{"compound": "Te2I", "space_group": "Pmmm", "method": "optB86b-vdW", "V/N [Å3/atom]": 34.4, "experiment": "Te2I (Pnma): volume 35.98 Å³/atom (diffraction)"}
{"compound": "Sc3AsSe2Cl2", "space_group": "Immm, orthorhombic", "method": "HSE06+D3", "V/N [Å3/atom]": 22.7}
{"compound": "BiIO4", "space_group": "C222_1, orthorhombic", "method": "r²SCAN+rVV10", "V/N [Å3/atom]": 15.2, "experiment": "BiIO4 (Pca21): volume 14.96 Å³/atom (296 K, diffraction)"}
{"compound": "LiSrH2I", "space_group": "I4mm, tetragonal", "method": "r2SCAN", "V/N [Å3/atom]": 21.8}
{"compound": "MoFeP2", "space_group": "P63/mmc", "method": "r2SCAN", "V/N [Å3/atom]": 13.4}
{"compound": "Li5Hg3", "space_group": "P4/mmm, tetragonal", "method": "r²SCAN+rVV10", "V/N [Å3/atom]": 17.3}
{"compound": "YReB2", "space_group": "Pnma, orthorhombic", "method": "r2SCAN", "V/N [Å3/atom]": 12.6}
{"compound": "TlIn2Cl3", "space_group": "C2/m, monoclinic", "method": "vdW-DF-cx", "V/N [Å3/atom]": 28.5}
{"compound": "LaRh2P2", "space_group": "P4/nmm, tetragonal", "method": "r2SCAN", "V/N [Å3/atom]": 16.9}
{"compound": "CsNaRhH5", "space_group": "Pma2, orthorhombic", "method": "r2SCAN", "V/N [Å3/atom]": 14.7}
{"compound": "GaAl2Se3Br2", "space_group": "P-3m1", "method": "r²SCAN+D4", "V/N [Å3/atom]": 27.0}
{"compound": "phe-BeP2N4", "method": "r2SCAN", "V/N [Å3/atom]": 9.3}
{"compound": "GeF2", "space_group": "P2_12_12_1, orthorhombic", "method": "HSE06", "V/N [Å3/atom]": 18.8, "experiment": "volume 16.73 Å³/atom (diffraction)"}
{"compound": "TaVOs", "space_group": "I4mm, tetragonal", "method": "r2SCAN", "V/N [Å3/atom]": 15.0}
{"compound": "Ca2HfTiO6", "space_group": "R3, rhombohedral", "system": "spin-unpolarized", "method": "r2SCAN", "V/N [Å3/atom]": 12.2}
{"compound": "WAl5", "space_group": "R-3c", "method": "r2SCAN", "V/N [Å3/atom]": 15.1}
{"compound": "GaSbO4", "space_group": "I4_1md, tetragonal", "method": "HSE06", "V/N [Å3/atom]": 10.7}
{"compound": "BaPoI", "space_group": "P4/nmm, tetragonal", "method": "r²SCAN+rVV10", "V/N [Å3/atom]": 40.0}
{"compound": "BaSn(PO4)2", "space_group": "C2/m", "method": "LDA", "V/N [Å3/atom]": 13.6, "experiment": "volume 14.13 Å³/atom (293 K, diffraction)"}
{"compound": "TcRhSi2", "space_group": "P2_1, monoclinic", "method": "r2SCAN", "V/N [Å3/atom]": 13.3}
{"compound": "Na6SnAs", "space_group": "P321", "method": "r2SCAN", "V/N [Å3/atom]": 27.7}
{"compound": "NaBaLaCl6", "space_group": "P3", "method": "r2SCAN", "V/N [Å3/atom]": 26.2}
{"compound": "Zn2Ga7P9", "space_group": "Imm2, orthorhombic", "method": "r2SCAN", "V/N [Å3/atom]": 20.1}
{"compound": "TaNb4Sb2Te2", "space_group": "Cm, monoclinic", "method": "r²SCAN+rVV10", "V/N [Å3/atom]": 21.5}
{"compound": "Cs2LiBiO4", "space_group": "Cmc2_1, orthorhombic", "method": "r2SCAN", "V/N [Å3/atom]": 21.3}
{"compound": "Li5Al6H2F2", "space_group": "P-3m1, trigonal", "method": "r²SCAN+rVV10", "V/N [Å3/atom]": 11.8}
{"compound": "Li2NiSn", "space_group": "F-43m, cubic", "method": "r2SCAN", "V/N [Å3/atom]": 14.4}
{"compound": "LaNiCu4", "space_group": "Cmmm, orthorhombic", "method": "r2SCAN", "V/N [Å3/atom]": 15.1}
{"compound": "CsNaPO3F", "space_group": "P21/m", "method": "r2SCAN", "V/N [Å3/atom]": 17.3}
{"compound": "Y2Os3Be", "space_group": "R-3m, rhombohedral", "method": "r2SCAN", "V/N [Å3/atom]": 17.0}
{"compound": "KNb3S6", "space_group": "P2_1/m, monoclinic", "method": "r2SCAN", "V/N [Å3/atom]": 24.1}
{"compound": "RbBaP", "space_group": "Pnma, orthorhombic", "method": "r²SCAN+rVV10", "V/N [Å3/atom]": 36.0}